First-principles data

Within r²SCAN, TiTaNbAl₉ (Fmm2) is found to have an electronic DOS in a window of about ±0.4 eV centered on the Fermi energy of 0.252 states/eV per atom.
Within PET-OMAD-S (machine-learned potential), ordered Hf₀.₅Zr₀.₅N (P4/mmm) is found to have a C44 of 107.0 GPa, a Poisson's ratio ν_H in the Hill approximation of 0.259, a longitudinal sound velocity v_l (polycrystalline) of 6.492 km/s, a speed of sound (shear waves, polycrystal) of 3.701 km/s and a Debye temperature from elastic wave velocities of 541.6 K.
Within MACE-MPA-0 (machine-learned potential), double perovskite Ba₂CoMoO₆ is found to have a cell volume per atom of 14.0 Å^3/atom. In experiments on it, the volume is 13.22 Å³/atom (diffraction).
Within r²SCAN, Ruddlesden-Popper Sr₂ZrO₄ (I4/mmm) (+1.6% equibiaxial strain in (001)) is found to have a cell volume per atom of 15.9 Å^3/atom.
ordered Hf₀.₅Zr₀.₅S₂ (P2/m) (+4.5% shear deformation between [010] and [100]) was studied in HSE06@PBE, where its computed min. direct gap equals 1.819 eV.
Within LDA, Sc7CCl12 (R-3) (at 8 GPa) is found to have a cell volume per atom of 17.4 Å^3/atom.
Within PBEsol, rutile TaO2 (P42/mnm) (+2.25% shear strain between [001] and [100]) is found to have an electronic DOS in a window of about ±0.2 eV centered on the Fermi energy of 0.396 states/eV per atom, an E_strained − E_unstrained of 1.901 meV/atom and a shear stress σ_s of 2.292 GPa.
A sheet of HfPtSe10 (on the lattice of HfZrSe10) was studied in PBE (remark: doubtful), where its work function equals 5.02 eV.
Within SevenNet-l3i5 (machine-learned potential), ordered HgSe₀.₄Te₀.₆ (R3m) (+2% equibiaxial strain in (001)) is found to have a lowest zone-centre optic mode frequency (negative when imaginary) of 15.52 cm-1.
Within LDA, Al2AsSb (R3m) (+0.8% biaxial strain in the (10-10) plane) is found to have a lowest zone-centre optic mode frequency (negative when imaginary) of 61.31 cm-1.
GaAlO₃ (R3c) (+1% equibiaxial strain in (0001)) was studied in LDA, where its directional harmonic mean hole mass ⟨1/m_h*⟩⁻¹ equals 1.583 m₀ and its ⟨σ_∥⟩ (tension positive) equals 5.280 GPa.
MnVSb₂Br₂ (Pm) was studied in MS2, where its net magnetization equals 0.74 μB per atom.
NbTiN₂ (P4/mmm) (at the lattice parameters of HfTiN₂) was studied in LDA, where its computed bandgap energy equals 0.00 eV.
zinc-blende CdTe was studied in HSE06, where its computed min. direct gap equals 1.350 eV. In the lab, it shows a band gap of 1.45 eV (cubic).
Within PBE, ordered Ge₀.₇₅Si₀.₂₅O₂ (Cmmm) is found to have a computed bandgap energy of 1.88 eV.
Within LDA, Sn₂CS₂ (I4/mmm) is found to have a cell volume per atom of 17.3 Å^3/atom.
SnSi5 (P3m1) was studied in r²SCAN, where its cell volume per atom equals 22.3 Å^3/atom.
MoWO₅ (I4mm) (pressurized to 20 GPa) was studied in r²SCAN, where its electronic DOS in a window of about ±0.2 eV centered on the Fermi energy equals 0.450 states/eV per atom.
Within r²SCAN, Au3Sb (P-6m2) (remark: doubtful: it includes the strain energy of another functional's geometry) is found to have a ΔE relative to Pmm2 of 67.45 meV/atom.
Au₄NCl (I4̄m2) was studied in LDA, where its ΔH_f equals 0.48 eV/atom.
Within WC, HfSiO₄ (I4̄m2) is found to have a cell volume per atom of 11.3 Å^3/atom. As measured, HfSiO4 (I41/amd) has a volume of 10.73 Å³/atom (diffraction).
orthorhombic ZnGeN₂ (+3% equibiaxial strain in (001)) was studied in HSE06@PBE, where its computed min. direct gap equals 2.816 eV. In experiments on unstrained ZnGeN2 (orthorhombic, Pna21), the band gap is 3.3 eV (direct).
Heusler MnCo₂Ge (at the lattice parameters of MnCo₂Si) was studied in PBEsol, where its orientationally averaged unscreened plasma frequency equals 4.797 eV and its mean ρ_0 × λ over crystal directions equals 12.49 10⁻¹⁶ Ω m².
A sheet of InSbSTe2 (on the lattice of BiSbSTe2) was studied in LDA (remark: doubtful), where its computed min. direct gap equals 0.660 eV.
Within PBEsol+D3, InAl₅P₆ (P31m) is found to have a ΔH_f of -0.50 eV/atom.
ordered Ge₀.₁Si₀.₉ (R3m) (under uniaxial strain of +2% in the [11̄00] direction, other dimensions fixed) was studied in PBE, where its mean NN distance equals 2.379 Å, its shortest bond length from Ge to its first coordination sphere equals 2.407 Å and its longest Ge–X distance (X = first-shell neighbor) equals 2.432 Å.
Hf3Se5Te (P3m1) was studied in r2SCAN+D3(BJ), where its ΔH_f equals -1.46 eV/atom.
Within rev-vdW-DF2, ordered Sn₀.₇₅Ge₀.₂₅O (Cm) (pressurized to 6 GPa) is found to have a longest Ge–X distance (X = first-shell neighbor) of 1.943 Å and a relative volume change of -12.82 %.
Within rev-vdW-DF2, MnAsTe₃ (C2/m) is found to have an average As-site bond length (first coordination sphere) of 2.544 Å.
Within PBE, GeCTe₄ (C2) (pressurized to 2 GPa) is found to have a volumetric mass density of 5.793 g cm⁻³, a mean NN distance of 2.306 Å, a shortest bond length from Ge to its first coordination sphere of 2.628 Å, a longest Ge–X distance (X = first-shell neighbor) of 2.789 Å and a relative volume change of -20.10 %.
Sn₃SSe₅ (R3) (+0.75% equibiaxial strain in (0001)) was studied in PBE+D3, where its E_strained − E_unstrained equals 1.053 meV/atom and its ⟨σ_∥⟩ (tension positive) equals 0.822 GPa.
Within HSEsol, a nanosheet of Hf₂SnS₆ is found to have a VBM depth below vacuum of 7.16 eV.